First-principles data

MgZn4S5 (space group I-4) (on the lattice of MgZn4Se5) was studied in r²SCAN, where its lowest optical phonon at the zone centre (negative if imaginary) equals 88.10 cm⁻¹, its mean electronic relative permittivity equals 5.096, its long-wavelength refractive index (mean over directions) equals 2.257 and its birefringence (extraordinary less ordinary index) equals -0.001. Within optB88-vdW, FeNi3S4 (space group P-43m) is found to have a density of states within about 0.2 eV of the Fermi level of 0.612 states/eV per atom, a spin polarisation near the Fermi level of 47.59 % and a largest spin moment on one atom of 0.813 μB. Within r²SCAN, CaN6 (space group P2_1/m) is found to have a hole mass (harmonic mean over directions) of 3.520 m_e and a highest zone-centre vibration of the computed cell of 2260 cm⁻¹. Within PBEsol+DMFT, TiCo2P2 (space group P-3m1) is found to have a largest lasting moment of a d shell in the paramagnet of 0.146 μB, a largest instantaneous moment of a d shell of 1.607 μB and a mass enhancement of the quasiparticles of 1.255. Within optB86b-vdW, gallium ferrite (FeGaO3) (space group P6_3/mmc) (remark: not the ground state) is found to have a largest spin moment on one atom of 4.062 μB. As measured, FeGaO3 (Pna21) has an ordered moment of 3.9 μB (for Fe, Fe1 site). Zn3Al (space group C2/m) (biaxial ε∥ = -2%, (010) plane) was studied in r²SCAN, where its calculated band gap equals 0.0 eV. Within r²SCAN, MoZn8 (space group I4/mmm) is found to have a density of 8.126 g/cm³, a mean distance to the nearest neighbour of 2.661 Å, a lattice constant a of 8.196 Å, a lattice constant c of 3.766 Å and a mean distance from the Zn site to its 12 nearest neighbours of 2.706 Å. Within r²SCAN, CaFeOS (space group Cmc2_1) (using the CaCoOS cell parameters) is found to have a highest zone-centre vibration of the computed cell of 680.6 cm⁻¹ and a largest spin moment on one atom of 3.068 μB. Within PET-OMat-S (machine-learned potential), Hf2ZrTi3N6 (space group C2/m) (at 12 GPa) (remark: without LO-TO splitting) is found to have a highest zone-center phonon frequency of 584 cm-1. rubidium hydrosulfide (RbHS) (space group Cmcm) (biaxial ε∥ = +1%, (001) plane) was studied in BEEF-vdW, where its calculated band gap equals 3.1 eV. Within r²SCAN, ZnTlAsSe (space group R3m) is found to have a density of 6.539 g/cm³, a mean distance to the nearest neighbour of 2.519 Å, a lattice constant a of 4.251 Å, a lattice constant c of 20.63 Å and a mean distance from the Tl site to its 4 nearest neighbours of 2.659 Å. Within B3LYP+SOC, CdO (space group R3m) is found to have a calculated band gap of 1.4 eV. Experimentally, CdO (Fm-3m) has an optical gap of 2.3 eV (undoped). Zr3GeO8 (space group C2/m) was studied in PET-MAD-S 1.6 (machine-learned potential), where its lowest optical phonon at the zone centre (negative if imaginary) equals 80.26 cm⁻¹, its mean lattice thermal conductivity at 300 K equals 7.845 W/(m K) and its mean lattice thermal conductivity at 300 K with a single isotope of each element equals 7.922 W/(m K). arsenic tritelluride (As2Te3) (space group Pnma) was studied in PET-OMat-S+D3(BJ) (machine-learned potential), where its volume equals 28 Å³/atom. As measured, As2Te3 (C2/m) has a volume of 28.47 Å³/atom (diffraction). Within r²SCAN, alpha-silicon nitride (biaxial ε∥ = +3%, (11-20) plane) is found to have a lattice constant a of 7.893 Å, a lattice constant c of 5.788 Å, a density of 3.059 g/cm³, a mean distance to the nearest neighbour of 1.745 Å, a shortest distance from N to its first shell of neighbours of 1.736 Å and a longest distance from N to its first shell of neighbours of 1.783 Å. As measured, unstrained Si3N4 (α, P31c) has a = 7.748, c = 5.617 Å (polycrystal, X-ray diffraction) and a density of 3.18 g/cm³ (ceramic, sintered). Within PBEsol, Ti3Sn (space group Pm-3m) (under uniaxial strain of +1% in the [111] direction, other dimensions fixed) is found to have a lowest optical phonon at the zone centre (negative if imaginary) of 160.9 cm⁻¹. NaZr2AsTe2 (space group R-3m) was studied in BEEF-vdW, where its volume equals 26 Å³/atom. chalcopyrite CuTlTe2 was studied in LDA, where its formation energy equals -0.1 eV/atom. As measured, CuTlTe2 (phase not stated) has a formation enthalpy of -72.6 kJ/mol (298 K, EMF). Within PBEsol, Ba2HfSe4 (space group I4/mmm) (+1.5% biaxial strain in the (001) plane) is found to have a lowest optical phonon at the zone centre (negative if imaginary) of -27.69 cm⁻¹. TiNbCoSi2 (space group I-4m2) was studied in r²SCAN, where its lattice constant a equals 3.726 Å, its lattice constant c equals 10.99 Å, its density equals 5.571 g/cm³, its mean distance to the nearest neighbour equals 2.463 Å, its shortest distance from Nb to its first shell of neighbours equals 2.468 Å and its longest distance from Nb to its first shell of neighbours equals 2.635 Å. Hf2NbRh6Zn3 (space group Immm) (uniaxial strain ∥ [010]: -1.5%) was studied in PBEsol, where its volume equals 15 Å³/atom. RbAg2YCl6 (space group R-3) was studied in r2SCANh+SOC, where its calculated smallest direct gap equals 4.587 eV. Ac2SeSBr2 (space group P-4m2) was studied in HSE06 (remark: doubtful: it includes the strain energy of another functional's geometry), where its energy of mixing from AcSBr and AcSeBr in the P4/nmm structure equals 11.03 meV/atom. Within PBEsol, Ba2AuP (space group R-3m) (remark: without LO-TO splitting) is found to have a highest zone-center phonon frequency of 193 cm-1. Within r²SCAN, Ga4TiO8 (space group C2/m) is found to have a formation energy of -2.4 eV/atom. Within HSE06, W3MoSi2C6 (space group P3m1) is found to have a volume of 12 Å³/atom. Within LDA, Hf2PdIn (space group P4/mmm) (using the Hf2CuIn cell parameters) is found to have a density of states within about 0.2 eV of the Fermi level of 0.708 states/eV per atom and a mean Fermi velocity of 4.190 10⁵ m/s. Within PET-OMAD-S+D3(BJ) (machine-learned potential), K4Cu4SeS3 (space group Imm2) (biaxial ε∥ = -1.2%, (010) plane) is found to have a volume of 20 Å³/atom. Within LDA, gold(III) phosphate (AuPO4) (space group I-4) is found to have a volume of 12 Å³/atom. RbNaSe (space group P4/nmm) was studied in GAM, where its mean electron effective mass equals 0.23 m_e. CaGaAlS4 (space group Cmcm) was studied in LDA, where its mean electron effective mass equals 0.46 m_e. Within PET-OMAD-S (machine-learned potential), TiWC (space group Pmn2_1) is found to have a shear modulus (Hill average) of 117.5 GPa, a Young's modulus (Hill average) of 303.0 GPa, a Poisson's ratio (Hill average) of 0.290, a longitudinal speed of sound in a polycrystal of 6.015 km/s, a transverse speed of sound in a polycrystal of 3.273 km/s and an elastic Debye temperature of 470.9 K.